{"formula": "TaMn6Al3As3", "sg": "P-6m2", "xc": "PET-OMat-S (machine-learned potential)", "Voigt–Reuss–Hill shear modulus [GPa]": 92.45, "Hill-averaged Young's modulus [GPa]": 223.2, "C11 [GPa]": 284.2, "C12 [GPa]": 94.99, "C13 [GPa]": 36.14, "C33 [GPa]": 252.7}
{"formula": "ZrPb4O6", "sg": "#167", "xc": "GGA-PBEsol", "average volume per atom [Å³/atom]": 16.2}
{"formula": "Ba4Fe6WO16", "sg": "C2", "xc": "PBE+U", "formation energy [eV per atom]": -2.29}
{"formula": "CrKSSe", "sg": "#160", "xc": "PET-OMat-S (machine-learned potential)", "lowest zone-center optical phonon frequency (negative if imaginary) [1/cm]": 101.8}
{"formula": "cubic barium titanate", "case": "-2.4% strain applied along the [110] axis", "xc": "PET-OMat-S (machine-learned potential)", "average volume per atom [Å³/atom]": 13.0, "experiment": "unstrained BaTiO3 (Pm-3m): volume = 13.61 Å³/atom (diffraction)"}
{"formula": "ScBiSTe2", "case": "atomically thin sheet, +1% in-plane biaxial strain", "xc": "r²SCAN", "remark": "doubtful", "electron affinity [eV]": 5.17}
{"formula": "CSi7", "sg": "#8", "xc": "GGA-PBE", "density of electronic states g(E) within roughly 0.2 eV on either side of the Fermi level [states/eV per atom]": 0.045}
{"formula": "SnCuNi2", "sg": "#216", "case": "P = 3 GPa", "xc": "GGA-PBEsol", "theoretical electronic band gap [eV]": 0.00}
{"formula": "Mo2W2S7Se", "sg": "#156", "case": "+2% (0001) biaxial strain, out-of-plane dimension fixed", "xc": "GFN1-xTB (tight binding)", "remark": "doubtful: it relaxed to a cell whose proportions differ from the given one's by over 8%", "theoretical smallest direct gap [eV]": 0.462}
{"formula": "Sc2TiLaO6", "sg": "#155", "xc": "MACE-MPA-0 (machine-learned potential)", "formation energy [eV per atom]": -3.34}
{"formula": "zeta-Mn2N", "sg": "Pbcn", "case": "+2.4% uniaxial strain along [001], other dimensions held", "xc": "PW91", "density of electronic states g(E) within roughly 0.4 eV on either side of the Fermi level [states/eV per atom]": 0.852, "degree of spin polarisation around E_F [%]": 3.87, "largest local magnetic moment (spin contribution) [Bohr magnetons]": 2.039, "experiment": "unstrained Mn2N (orthorhombic, Pbcn): ordered moment = 1.6 μB (for Mn, 120 K)"}
{"formula": "ordered MoS0.5Se1.5", "case": "atomically thin sheet, ε_xx = +3.2%, other strain components zero, x ∥ shortest lattice vector", "xc": "GGA-PBEsol", "remark": "doubtful", "ionization potential [eV]": 5.40}